formula, space group, case, functional, remark, atomic volume [Å^3/atom], observed
Be₂NiCo, #225, -, PBEsol, -, 8.5, -
MoO₂Se, #123, -, PBE, -, 18.2, -
L12 Ag₃In, -, -, LAK, -, 20.5, volume 17.79 Å³/atom (diffraction)
ZrTi₂N₃, #12, -2.4% biaxial strain in the (010) plane, r2SCAN, -, 10.1, -
Cs3TaNb2O9, P4mm, -, LDA, -, 16.9, -
Li₅TaO₅, #12, -, vdW-DF-cx, -, 10.0, -
KCoF3, P4/mmm, -, AM05, -, 13.4, KCoF3 (Pm-3m): volume 13.49 Å³/atom (diffraction)
ZrSnS₂Se₂, #8, -1.2% biaxial strain in the (100) plane, PBE+D3(BJ), -, 23.5, -
β-Si₃N₄, #176, started as P63/m, non-SCC DFTB (tight binding), -, 10.5, volume 10.42 Å³/atom (diffraction)
LiFeP₂O₇, #4, -, PBEsol, -, 11.8, volume 11.51 Å³/atom (diffraction)
ordered Sn₀.₀₆₂₅Ge₀.₃₁₂₅Si₀.₆₂₅, #1, -, GFN1-xTB (tight binding), -, 23.2, -
ordered W₀.₅Mo₀.₅Ru₃, #187, +1% biaxial strain in the (0001) plane, PBEsol, -, 14.0, -
InGaAlN₃, #36, at 2.5 GPa, PBEsol, -, 12.1, -
RuCo2NiSi8, R3m, -2% biaxial strain in the (10-10) plane, PBE, -, 13.3, -
BaSrTiSnO₆, #129, -, MACE-MPA-0 (machine-learned potential), "doubtful: the cells may differ in a second way, such as a distortion that only some of them made, so their differences needn't come from the stated change", 13.4, -
Hf₃Ge₃N₈, #146, -, PBEsol, -, 13.3, -
LiMnPO4, Fdd2, -, MACE-MPA-0 (machine-learned potential), not the ground state, 11.2, LiMnPO4 (Pnma): volume 10.81 Å³/atom (diffraction)
InGaSbAs, #8, -, MACE-MPA-0 (machine-learned potential), -, 29.7, -
V5B2Si, I4/mcm, -1.6% biaxial strain in the (100) plane, r2SCAN, -, 10.8, unstrained V5B2Si (I4/mcm): volume 11.38 Å³/atom (diffraction)
Mg2PbSbBr3, P4/mmm, -, LDA, -, 28.3, -
ZrGe₂N₄, #160, -, PBEsol, -, 11.3, -
Al5PAs4, R3m, +1% biaxial strain in the (0001) plane, PET-OMAD-S (machine-learned potential), -, 22.7, -
La2Sc2InGa2N7, Imm2, -, PBEsol, -, 12.9, -
SbAl₂BN₄, #8, at 5 GPa, PBEsol, -, 10.2, -